Simulation summary

MgZnO2 (P3m1), (11-20) surface, 6.5 Å film; HSE06@PBE; theoretical smallest direct gap 4.002 eV; vs measured: MgZnO2 (alloy, P63mc): band gap = 4.5 eV (film)